At the DFT-PBEsol level, the LaAgCoGe2 (100) surface [I-4m2] (d_slab = 8.4 Å) shows a work function of 3.62 eV. According to DFT (LDA), Br_Te (site 1 of 2) in a sheet of MoSeTe (dopant: Br, 25%) (remark: doubtful) has a work function of 5.08 eV. According to DFT-PBEsol, a (110) slab of Ca (thickness of about 14 Å, with substitution of the outermost Ca by Sr) has a work function of 2.62 eV. At the DFT (LDA) level, P_S (1-fold site) in a sheet of Bi2OS2 (dopant: P, 12.5%) (remark: doubtful) shows a work function of 5.33 eV. At the DFT-PBE level, the PtSn4 (001) surface [Ccce] (d_slab = 13.1 Å) shows a work function of 4.21 eV. Experiment gives PtSn4 (orthorhombic PtSn4, Ccce) a work function of 4.7 eV (film, (010) face, photoemission secondary electron cut-off). At the optB88-vdW level, neutral V_Te (next to 3 Sc) in a sheet of ScSbSeTe2 (35-site supercell) (remark: doubtful) shows a work function of 4.76 eV. At the DFT-PBEsol level, the (11-20) surface of nickeline (NiAs) [P6_3/mmc] (d_slab = 3.6 Å) shows a work function of 4.68 eV. At the DFT-PBEsol level, the Ti3Cr2N5 (100) surface [C2/m] (d_slab = 16.7 Å) shows a work function of 4.81 eV. At the DFT-PBEsol level, the RuCuAl4 (11-20) surface [R-3m] (d_slab = 8.1 Å) shows a work function of 4.47 eV. According to DFT-PBE, the (100) surface of BaCuCoAs2 [I-4m2] (8.3 Å film) has a work function of 3.69 eV. At the optB88-vdW level, a (100) slab of LaFeSi (slab thickness of about 8 Å, indexed in the ordered cell, La atoms nearest the surface replaced with Y) shows a work function of 3.07 eV. At the DFT-HSE06 level, a (100) slab of LaCoSi (slab thickness of about 8 Å, indexed in the ordered cell, Si atoms nearest the surface replaced with As) shows a work function of 2.62 eV. At the DFT (LDA) level, the FeSi-type CoSi (001) surface (d_slab = 4.4 Å) shows a work function of 4.84 eV. Experiment gives CoSi (P213) a work function of 4.87 eV (polycrystal). According to DFT-r2SCAN, the (10-10) surface of WMo2 [P-3m1] (15.4 Å film) has a work function of 4.07 eV. At the DFT-PBE level, the (11-20) surface of HfNbN2 [P-3m1] (7.5 Å film) shows a work function of 3.50 eV. According to DFT-r2SCAN, the TlBi2 (11-20) surface [P6/mmm] (d_slab = 11.5 Å) has a work function of 3.77 eV. According to DFT-PBE, the PtZnGa8 (010) surface [C222] (d_slab = 17.3 Å) has a work function of 4.02 eV. According to DFT-PBE, the HfAuGa (11-20) surface [P-6m2] (d_slab = 4.5 Å) has a work function of 4.59 eV. According to DFT-PBE, the WCr2P3 (11-20) surface [P-6m2] (d_slab = 9.3 Å) (remark: doubtful) has a work function of 4.70 eV. According to DFT (LDA), a sheet of WSeTe [P63mc] (4 layers) (remark: doubtful) has a work function of 5.25 eV. According to DFT-r2SCAN, the MnP-type NiSi (001) surface [Pnma] (d_slab = 8.4 Å) has a work function of 4.59 eV. In experiments on NiSi (Pnma), the work function is 4.82 eV. According to DFT-PBEsol, a (10-10) slab of ordered Ga0.5Al0.5 (t_film ≈ 8 Å, surface ∥ parent {211}_cubic) has a work function of 4.15 eV. According to DFT-r2SCAN, the (001) surface of rock-salt NbC [Fm-3m] (11.2 Å film) has a work function of 3.64 eV. Measurements on NbC (Fm-3m) find a work function of 3.8 eV. According to DFT-PBE, the ZrTiCS (11-20) surface [R3m] (d_slab = 5.0 Å) has a work function of 3.61 eV. At the DFT-PBE level, the CoFe (11-20) surface [R-3m] (d_slab = 5.1 Å) shows a work function of 4.15 eV. According to DFT-r2SCAN, the AgCrS2 (11-20) surface [R3m] (d_slab = 3.5 Å) has a work function of 5.13 eV. At the DFT-PBEsol level, the (010) surface of IrWO5 [Amm2] (7.8 Å film) shows a work function of 5.76 eV. According to DFT-PBE, the (110) surface of Heusler MnCo2Si [Fm-3m] (5.8 Å film) has a work function of 4.74 eV. At the DFT-r2SCAN level, the (001) surface of Ru3Ga4 [C2/m] (9.6 Å film) shows a work function of 4.25 eV. According to DFT (LDA), the NbW2CN2 (11-20) surface [P-6m2] (d_slab = 4.3 Å) has a work function of 4.47 eV. According to DFT (LDA), the PdSe2 (001) surface [Pa-3] (d_slab = 12.4 Å) has a work function of 5.26 eV. Experimentally, PdSe2 (puckered pentagonal layered, Pbca) has a work function of 4.88 eV (film, 20 layers, Kelvin probe force microscopy). At the DFT (LDA) level, a free-standing 2D crystal of ordered Sn0.5Ge0.5Sb2Te4 [Cm] (2-layer slab) (remark: doubtful) shows a work function of 4.61 eV.